We ran PET-MAD-S 1.6 (machine-learned potential) on Ge4WZrO8 in P2/m and found that its Voigt–Reuss–Hill shear modulus is 37.24 GPa and its VRH-averaged elastic modulus E is 91.42 GPa.
When β-trigermanium tetranitride ((0001) in-plane biaxial strain of -1.5%) is calculated with HSE06@PBE, the calculated minimum vertical band gap is 3.900 eV.
We ran GW (G0W0@PBEsol) on ordered Ga0.75Al0.25P in P3m1 (uniaxial strain ε = +1% along [0001]) and found that its calculated band-gap energy is 2.0 eV.
When Pt5PdGe2Si in Amm2 (uniaxial strain ε = +3% along [010]) is calculated with r2SCAN meta-GGA, the longest Pt–neighbour distance in the first coordination sphere is 2.978 Å and the average transverse strain is -1.190 %.
When orthorhombic palladium disulfide in Pbca ((001) in-plane biaxial strain of -0.5%) is calculated with rev-vdW-DF2, the longest S–neighbour distance in the first coordination sphere is 2.344 Å and the strain along the (001) plane normal is 1.242 %.
We ran revPBE on zirconium orthogermanate in P-4m2 and found that its electron band mass is 0.26 mₑ.
We ran DFT (PBEsol) on Mg2AsCl in R3m and found that its formation energy is -0.8 eV atom⁻¹.
Experiment gives GaP (F-43m) a Poisson's ratio of 0.31 (single crystal), a longitudinal speed of sound of 6.32 km/s (298 K) and a transverse speed of sound of 3.75 km/s. Experiment gives GaP (zincblende, F-43m) a hardness of 940 kgf/mm² and a Debye temperature of 468 K. We ran GFN1-xTB (tight binding) on gallium monophosphide in R-3m and found that its C44 is 33.73 GPa, its isotropic Poisson ratio (VRH) is 0.269, its Vickers hardness predicted by an empirical model is 4.914 GPa, its polycrystalline longitudinal sound velocity is 5.389 km s⁻¹, its transverse wave speed cT in a polycrystalline solid is 3.028 km s⁻¹ and its ΘD (elastic) is 349.9 K.
When AgPt3Au2 in C2 is calculated with EAM (force field), the mean atomic volume is 16 Å³/atom.
We ran PBE+D3(BJ) on ordered MoS0.5Se1.5 in P-3m1 ((0001) in-plane biaxial strain of +1.6%) and found that its unit-cell edge length a is 3.296 Å, its c-axis lattice parameter is 24.99 Å, its mass density is 6.509 g/cm^3, its avg. NN distance rNN is 2.497 Å, its distance from molybdenum to the closest atom in its first coordination shell is 2.425 Å and its longest Mo–neighbour distance in the first coordination sphere is 2.539 Å.
We ran PBE+U on Ag2NiPtO4 in Pc and found that its unit-cell edge length a is 5.933 Å, its b-axis lattice constant is 5.561 Å, its c-axis lattice parameter is 8.534 Å and its conventional unit cell angle β is 129.5 °.
We ran HSE06 hybrid DFT on ordered InSe0.75S0.25 in P3m1 and found that its calculated band-gap energy is 1.2 eV.
When AlF3 (Cmcm) is measured, the volume is 12.36 Å³/atom (diffraction). When AlF3 in Cmcm is calculated with PET-MAD-S 1.6 (machine-learned potential), the mean atomic volume is 12 Å³/atom.
When ScAlGeO in R-3m is calculated with r2SCAN meta-GGA, the mass density is 4.108 g/cm^3, the avg. NN distance rNN is 2.119 Å, the unit-cell edge length a is 3.843 Å, the c-axis lattice parameter is 30.44 Å and the Ge-site bond length averaged over the 3 nearest neighbours is 2.414 Å.
When LaMnCo in Imma ((001) in-plane biaxial strain of -1.5%) is calculated with PET-OMat-S (machine-learned potential), the mean atomic volume is 17 Å³/atom.
We ran HSE06 hybrid DFT on KNa2AgO2 in I4mm and found that its calculated band-gap energy is 3.2 eV.